Within rev-vdW-DF2, B$_{2}$NAs in P$\bar{6}$m2 (remark: doubtful: two programs disagree under rev-vdW-DF2) is found to have an E$_{f}$ of 0.6 eV/atom.
Fe$_{2}$Co$_{3}$Ni$_{3}$ in P$\bar{4}$m2 was studied in MACE-MPA-0 (machine-learned potential), where its elastic tensor component C$_{44}$ equals 129.3 GPa, its ν$_{VRH}$ equals 0.292, its longitudinal wave velocity of the polycrystalline aggregate equals 5.877 km/s, its isotropic aggregate V$_{S}$ equals 3.188 km/s and its Debye temperature derived from elastic moduli equals 472.6 K.
orthorhombic GeS in Pnma was studied in rev-vdW-DF2, where its total energy with respect to the NaCl-type structure equals -42.16 meV atom⁻¹.
HfGeO$_{4}$ in Cmmm (on the lattice of TiGeO4) was studied in SevenNet-0 (machine-learned potential), where its lowest Γ-point phonon frequency excluding acoustic modes (imaginary reported as negative) equals -33.32 cm⁻¹.
β-GaSe in P63/mmc (+1.6% biaxial strain in the (0001) plane) was studied in HSEsol, where its calculated direct band gap equals 1.242 eV. Experimentally, unstrained GaSe (P63/mmc) has a smallest direct gap of 1.97 eV (powder, diffuse reflectance).
Ge$_{6}$S$_{5}$Se in P$\bar{3}$m1 was studied in DFT-r2SCAN (remark: doubtful: it includes the strain energy of another functional's geometry), where its E$_{f}$ equals -0.2 eV/atom.
Within revPBE, ordered Si$_{0.5}$Ge$_{0.25}$Sn$_{0.25}$ in P$\bar{4}$m2 (-1% biaxial strain in the (001) plane) is found to have a lowest Γ-point phonon frequency excluding acoustic modes (imaginary reported as negative) of 77.26 cm⁻¹.
Within PET-OMat-S+D3(BJ) (machine-learned potential), Ga3Al3P5As in P3m1 is found to have a lowest Γ-point phonon frequency excluding acoustic modes (imaginary reported as negative) of 45.91 cm⁻¹.
Within PET-MAD-S 1.6 (machine-learned potential), chalcopyrite CuInSe$_{2}$ (+1.5% uniaxial strain along [110]) is found to have an average volume per atom of 25 Å^3/atom. Experimentally, unstrained CuInSe2 (I-42d) has a volume of 24.30 Å³/atom (293 K, diffraction).
Within GW (G0W0@PBEsol), KZnP in P6$_{3}$/mmc (+2% biaxial strain in the (0001) plane) is found to have a calculated electronic band gap of 1.4 eV.
cristobalite-type BPO$_{4}$ in I$\bar{4}$ (on the lattice of BAsO4) was studied in DFT-PBEsol, where its compression modulus equals 45 GPa. When BPO4 (I-4) is measured, the bulk modulus is 56 GPa (powder, high-pressure X-ray diffraction).
Within PBE0+D3(BJ)-ATM, ordered WS$_{1.25}$Te$_{0.75}$ in Cm (-3.6% biaxial strain in the (100) plane) is found to have a calculated electronic band gap of 1.1 eV.